Formula, Space group, observed, Method, Remark, Mean atomic volume [A^3/atom]
MoGaO3, C2/c, -, HSE06, not the ground state, 12.9
VSe2N3Cl2, P-1, -, r²SCAN+D3(BJ), -, 19.2
BaSrAg8Zn2, P-6m2, -, MACE-MPA-0 (machine-learned potential), -, 22.7
Cu3AgGe2S6, P1, -, PBEsol, -, 18.9
NbV2C, Cmcm, -, PBEsol, -, 11.6
MgLa2Al, Fm-3m, -, PBEsol, -, 27.8
BaIr, R-3m, -, PET-OMat-S (machine-learned potential), -, 37.3
YCuW2O8, P-1, YCuW2O8 (P1): volume = 12.59 Å³/atom (diffraction), vdW-DF, -, 13.6
Li2CO3, P63/mmc, Li2CO3 (C2/c): volume = 9.73 Å³/atom (diffraction), r2SCAN, -, 9.4
Y2PoTe, P4/mmm, -, r2SCAN, -, 30.5
ScMnNi3Cu3, R3, -, PBEsol, -, 12.4
CaMn2Sb2, P-3m1, -, SevenNet-l3i5 (machine-learned potential), not the ground state, 26.1